First-principles data

CsRb2AuGe4 (space group Pmmn, No. 59) by r2SCAN+rVV10 -> shear modulus 11.3 GPa, Young's modulus E 28.8 GPa
Ca2Os9B6 (space group P6/mmm, No. 191) by PBE -> density 12.81 g/cm3, energy relative to the most stable decomposition products 319 meV atom⁻¹, E_coh per atom 6.80 eV/atom, density of states at the Fermi energy 0.96 per eV per atom
CoNi2CuAl2 (space group P-3m1, No. 164) by r2SCAN -> maximum atomic magnetic moment μ_max 1.25 μB, net magnetization 0.00 T, magnitude of the spin polarization at the Fermi level 0.0 %, energy of the lowest non-ferromagnetic order relative to the ferromagnetic state -36 meV per magnetic atom
NiI (space group P-3m1) by r2SCAN -> enthalpy of formation 0.02 eV/atom
YNiSn (space group Pnma, No. 62) by r2SCAN -> magnetic moment per atom 0.00 μB/atom
CaLuAgTe3 (space group R3m, No. 160) by r2SCAN -> computed band gap 1.15 eV
LiMgBe2H7 (space group C2, No. 5) by r2SCAN -> magnetic moment per atom 0.00 μB/atom
triiron boride (space group P6_322, No. 182) by r2SCAN -> enthalpy of formation 0.10 eV/atom
Mn2Cu4GaAl (space group P4/mmm, No. 123) by r2SCAN -> cell volume per atom 12.9 Å³/atom
InSeBr (space group R3m), start: r²SCAN by G0W0 from r2SCAN -> lowest direct QP gap from one-shot GW starting from r2SCAN 2.90 eV, minimum direct gap minus fundamental gap from G0W0 on top of r2SCAN 0.08 eV
Ti3Ni4 (space group R-3) by PBE -> computed band gap 0.00 eV
NbSeBr (space group R3m, No. 160), start: r²SCAN by GW (G0W0 from r2SCAN) -> computed band gap 0.92 eV
URuSb (space group P-62m, No. 189) by r2SCAN -> density 12.08 g/cm3, energy relative to the most stable decomposition products 30 meV atom⁻¹, E_coh per atom 5.28 eV/atom, density of states at the Fermi energy 0.65 per eV per atom
delta-Ni2Al3 by r2SCAN -> shear modulus 100 GPa, Young's modulus E 245 GPa [experiment: Young's modulus 229 GPa (nanoindentation)]
fluorite-type nickel disilicide by r2SCAN -> magnetic moment per atom 0.00 μB/atom
Pa2ZrO6S (space group P-3m1, No. 164) by r2SCAN+rVV10 -> cell volume per atom 14.7 Å³/atom
BaFeO3 (space group P-3m1, No. 164) by r2SCAN+U -> maximum atomic magnetic moment μ_max 3.86 μB, net magnetization 0.06 T, magnitude of the spin polarization at the Fermi level 100 %, energy of the lowest non-ferromagnetic order relative to the ferromagnetic state -17 meV per magnetic atom [experiment: BaFeO3 (cubic perovskite, Pm-3m): saturation moment per atom 0.7 μB (powder, in a saturating field, magnetisation)]
Ho3Mg3CuGa2 (space group P-62m, No. 189), element: H by r2SCAN (remark: 4f levels left out) -> average H binding energy at interstitial sites 0.47 eV/atom, volume increase of the H-filled structure relative to the unfilled host -0.2 %, number of H atoms inserted per formula unit 1, E_hull of the H-filled phase (that phase excluded from the hull) 33 meV atom⁻¹, abs(ΔV)/number of H atoms inserted 0.4 Å^3
Nd3Ni2B2N3 (space group I4/mmm, No. 139) by PBE -> incompressibility 157 GPa
Sc5VC4F4 (space group P3m1, No. 156) by r2SCAN+rVV10 -> computed band gap 0.00 eV
KPdAlCl6 (space group P21/m) by r2SCAN+rVV10 -> enthalpy of formation -1.57 eV/atom
K5AlO4 (space group Pmmn, No. 59), no spin by r2SCAN -> density 2.51 g/cm3, E_coh per atom 3.75 eV/atom
LaAu2Cd (space group Fm-3m, No. 225) by r2SCAN -> magnetic moment per atom 0.00 μB/atom
LiMn2Ge (space group Cmcm, No. 63), transition: Néel by PBE linear response, mean field -> mean-field Néel temperature T_N from linear-response theory 969 K